Computed values

At the PET-OMat-S (machine-learned potential) level, orthorhombic GaAl4NP4 (Imm2) (+2% uniaxial strain parallel to [001]) shows a volume of 18.8 Å³ per atom. According to r²SCAN, orthorhombic Os4Sr2GeP3 (Amm2) (9 GPa) has a volume of 16.9 Å³ per atom. According to PET-OMat-S (machine-learned potential), Ag2Rh5 (I4/mmm) has a volume of 15.1 Å³ per atom. At the BEEF-vdW level, tetragonal In3AgSb3 (I4mm) (1.5 GPa) shows a volume of 26.1 Å³ per atom. At the LDA level, tetragonal PdCsC2N2Br (I4/mmm) (remark: doubtful: it relaxed to a cell whose proportions differ from the given one's by over 8%) shows a volume of 23.0 Å³ per atom. At the GGA-PBEsol level, delafossite AgInO2 shows a volume of 14.7 Å³ per atom. Experiment gives it a volume of 14.63 Å³/atom (diffraction). According to EAM (force field), TaPtCu2 (Pmmn) has a volume of 13.5 Å³ per atom. According to r²SCAN, orthorhombic RhNi4La2B4 (Fmmm) has a volume of 12.8 Å³ per atom. According to EAM (force field), monoclinic Pt2PdCo2 (C2/m) has a volume of 13.3 Å³ per atom. According to Stillinger-Weber (force field), rhombohedral Hg2Cd3SSe4 (R3m) (-1% uniaxial strain parallel to [0001]) has a volume of 27.1 Å³ per atom. According to GGA-PBEsol, Hf2MnCdC (P4/mmm) has a volume of 15.4 Å³ per atom. At the HSE level, tetragonal Ti3Ca4O10 (I4/mmm) (10 GPa) shows a volume of 11.2 Å³ per atom. At the r²SCAN level, hexagonal Au2Ba (P6/mmm) shows a volume of 28.4 Å³ per atom. When it is measured, the volume is 27.44 Å³/atom (diffraction). At the GGA-PBEsol level, tetragonal Cu3Ni4 (I4/mmm) shows a volume of 10.8 Å³ per atom. According to r2SCAN+rVV10, tetragonal Fe2WCSn (P4/mmm) ((001) biaxial strain, ε = +2%) has a volume of 13.4 Å³ per atom. According to vdW-DF-cx, monoclinic SnCaSb2O8 (C2/m) has a volume of 13.1 Å³ per atom. At the GGA-PBEsol level, monoclinic Ni2PdZrSi4 (Pm) shows a volume of 13.7 Å³ per atom. According to HSE, Mo2NiPt (Pmm2) (at 2 GPa) has a volume of 13.8 Å³ per atom. According to PET-MAD-S 1.6 (machine-learned potential), Ag3In5 (Pmmm) has a volume of 21.6 Å³ per atom. According to PET-OMat-S (machine-learned potential), orthorhombic Fe4ULiP4 (Cmmm) has a volume of 13.2 Å³ per atom. According to r²SCAN, Y2Co6Al3B (P-6m2) has a volume of 13.8 Å³ per atom. At the GGA-PBEsol level, trigonal SnAl2MgO6 (P-3m1) shows a volume of 11.3 Å³ per atom. According to MACE-MPA-0 (machine-learned potential), orthorhombic Al5NiCuCo2Ru (Amm2) has a volume of 12.4 Å³ per atom. At the rev-vdW-DF2 level, triclinic Zr2HfS5Te (P1) ((001) biaxial strain, ε = -2%) shows a volume of 23.3 Å³ per atom. According to SOGGA, orthorhombic AlCoRuTa (Pmmm) has a volume of 13.6 Å³ per atom. At the rVV10 level, monoclinic C2H6Hg (P21/c) (1 GPa) shows a volume of 9.9 Å³ per atom. According to r²SCAN, rhombohedral Al5Ga2Sb7 (R3m) ((0001) biaxial strain, ε = +1%) has a volume of 29.8 Å³ per atom. At the GGA-PBEsol level, orthorhombic MoSi2C3 (Cmc21) shows a volume of 11.1 Å³ per atom. At the MACE-MPA-0+D3(BJ) (machine-learned potential) level, monoclinic C2F6Zn (P21/c) (2 GPa) (remark: doubtful: it relaxed to a cell whose proportions differ from the given one's by over 8%) shows a volume of 12.8 Å³ per atom. According to rVV10, C7H8O2S (P-1) has a volume of 9.5 Å³ per atom. Experiment gives C7H8O2S (P-1) a volume of 10.32 Å³/atom (293 K, diffraction). At the HSE level, Cu4Cd2HfSnS8 (Amm2) shows a volume of 21.5 Å³ per atom. According to GGA-PBEsol, Nb8Mo6FeNi (Fmmm) has a volume of 15.7 Å³ per atom.